Y4CS3 in No. 139, (100) face, 5.4 Å thick layer / DFT (r2SCAN) / WF 2.4 eV
Cu4Al3 in R-3 / DFT (r2SCAN) / E_form -0.2 eV atom⁻¹
Ba2SrZn, slab model of the (110) surface, ≈8 Å thick, Ba → La substitution at the outermost Ba sites / DFT (r2SCAN) / DOS within ~0.2 eV of E_F 1.262 states/eV per atom
ZnAlPS, slab model of the (11-20) surface, around 13 Å in thickness, indices relative to the ordered structure's axes, outermost P exchanged for As / hybrid DFT (HSE06) / computed E_g 2.5 eV
MgSc2Sn in No. 123, neutral Sc antisite on the Sn site, cell size N_atoms = 32 / HSE12s / DOS within ~0.4 eV of E_F 0.794 states/eV per atom
Ca2RhIn3 in No. 194 / DFT-PBEsol / DOS within ~0.4 eV of E_F 0.511 states/eV per atom / polycrystalline shear modulus in the Voigt-Reuss-Hill approximation 37.26 GPa / isotropic Young's modulus in the Voigt–Reuss–Hill (VRH) scheme 94.27 GPa / C11 103.6 GPa / C12 43.01 GPa / C13 44.28 GPa
TaMo3ReS10, In-on-Mo substitution (site 3 of 3) in a sheet, substituted fraction x = 1/6 / HISS (remark: doubtful) / WF 5.6 eV
Fe2Co in No. 139, (110) face, 5.9 Å thick layer / HSE12s (remark: doubtful: the cells may be in different spin or electronic states, so their differences needn't come from the stated change) / magnetization M 2.7 μB per atom
Au2Sn3 in No. 194, (0001) face, 13.1 Å thick layer / r²SCAN+rVV10 / computed E_g 0.0 eV
CoNi3Cu2 in No. 164 / DFT (r2SCAN) / magnetization M 0.6 μB per atom
Ga2AlB5N8 in No. 160 / r²SCAN+D3(BJ) / average high-frequency dielectric constant 4.863 / static refractive index n(0) averaged over directions 2.205
Mg2Zn3S3O2 in No. 1 / hybrid DFT (HSE06) / density ρ 3.721 g cm⁻³ / nearest-neighbor distance averaged over all atoms 2.098 Å / a 5.128 Å / b-axis length 6.209 Å / unit cell dimension c 6.251 Å / mean separation ⟨d⟩ between oxygen and its 4 closest neighbors 2.011 Å
Ca3Pt4Ga2 in No. 12, (010) face, 4.2 Å thick layer / DFT (r2SCAN) / nearest-neighbor distance averaged over all atoms 2.604 Å / geometric slab thickness excluding atomic radii 2.675 Å / min. internuclear distance 2.423 Å
LaIrGe2Si in No. 107, neutral Ge antisite on the Si site, 25-atom supercell, referenced to the pure elements / hybrid DFT (HSE06) (remark: doubtful: it includes the strain energy of another functional's geometry) / E_form 0.1 eV
Ba2AgO4 in No. 139, (001) face, 12.9 Å thick layer / hybrid DFT (HSE06) / computed E_g 0.0 eV
ordered Zr0.5Ti0.5GeO4 in No. 3, Al-on-Ge substitution (site 1 of 2), substituted fraction x = 1/4 / DFT-PBEsol (remark: doubtful: the moment doesn't fit the electron count, so bands are partly filled on this k-mesh) / net spin magnetization integrated over the cell 0.896 μ_B / maximum site-projected spin moment 0.087 μ_B
BSe in No. 164, 2D slab, N = 3 layers / r²SCAN+D4 / valence band maximum below the vacuum level 5.3 eV
Co8Al in I4/mmm, (001) surface, 5.2 Å film / PBEsol+DMFT / max. long-lived d moment (PM state) 1.427 μ_B / max. d-shell μ_inst 1.806 μ_B / quasiparticle mass enhancement 1/Z 4.189
AgCuNiSn in No. 166, neutral Ni vacancy, cell size N_atoms = 32 / DFT (r2SCAN) / average displacement of first-nearest-neighbor atoms away from the defect site -0.054 Å / largest displacement magnitude among host-lattice atoms 0.136 Å
AgAlS2 in No. 156, Se-on-S substitution (4-fold site), 12.5% Se doping / hybrid DFT (HSE06) / computed widest DOS gap near the Fermi level E_F 2.563 eV / computed energy separation between the highest filled and lowest empty states 2.563 eV; vs experiment: undoped AgAlS2 (chalcopyrite, I-42d): band gap = 3.13 eV
CaPdPtGe2 in No. 129, (100) face, 6.5 Å thick layer / DFT (LDA) / computed E_g 0.0 eV
ordered Ga0.625Al0.375P0.625As0.375 in No. 6 / BEEF-vdW / computed widest DOS gap near the Fermi level E_F 0.672 eV / computed energy separation between the highest filled and lowest empty states 0.672 eV
ordered BiSbSe1.5Te1.5 in No. 12, neutral interstitial F atom, cell size N_atoms = 30 / PBEsol+D3(BJ) / computed widest DOS gap near the Fermi level E_F 0.395 eV / computed energy separation between the highest filled and lowest empty states 0.000 eV
FeIrGa in No. 189, (10-10) face, 10.3 Å thick layer / hybrid DFT (HSE06) (remark: doubtful) / WF 4.8 eV
Mg2La3Pt2AuIn in No. 38, (010) face, 19.7 Å thick layer / HISS (remark: doubtful: it includes the strain energy of another functional's geometry) / specific surface energy 1.2 J/m^2
Zn3CdHg2S6 in No. 1 / DFT-PBEsol / hole effective mass (harmonic mean over directions) 0.297 m₀ / polycrystalline shear modulus in the Voigt-Reuss-Hill approximation 23.82 GPa / isotropic Young's modulus in the Voigt–Reuss–Hill (VRH) scheme 64.06 GPa / highest phonon frequency at q = 0 for the cell used in the calculation 322.7 1/cm / formation energy referenced to the Cmc21 phases of Cd2HgS3 and Zn2HgS3 4.352 meV/atom / ν (Hill average) 0.344
V5Cu in No. 12, Zn-on-Cu substitution, substituted fraction x = 1/4 / DFT-PBEsol / DOS within ~0.4 eV of E_F 1.179 states/eV per atom
BaTa6O16 in No. 38, Ru-on-Ta substitution (site 4 of 4), 8.33% Ru doping / DFT (r2SCAN) / computed widest DOS gap near the Fermi level E_F 1.101 eV / computed energy separation between the highest filled and lowest empty states 1.101 eV
Sr5Cu2O8 in No. 139, neutral O vacancy, cell size N_atoms = 45 / hybrid DFT (HSE06) (remark: doubtful) / computed widest DOS gap near the Fermi level E_F 1.031 eV
Pb4SnSTe4 in No. 12, neutral Te vacancy (next to 3 Pb and 3 Sn), cell size N_atoms = 30 / HSE12 / computed widest DOS gap near the Fermi level E_F 0.708 eV / computed energy separation between the highest filled and lowest empty states 0.708 eV
Ag3PS4 in No. 31, Al-on-P substitution, substituted fraction x = 1/4 / optB88-vdW / computed widest DOS gap near the Fermi level E_F 1.085 eV / computed energy separation between the highest filled and lowest empty states 0.000 eV; vs experiment: undoped Ag3PS4 (Pmn21): optical gap = 2.43 eV (at room temperature, by diffuse reflectance)
CrNiP in No. 189, neutral P vacancy (3-fold site), cell size N_atoms = 27 / PBEsol+DMFT / max. long-lived d moment (PM state) 2.147 μ_B / max. d-shell μ_inst 2.836 μ_B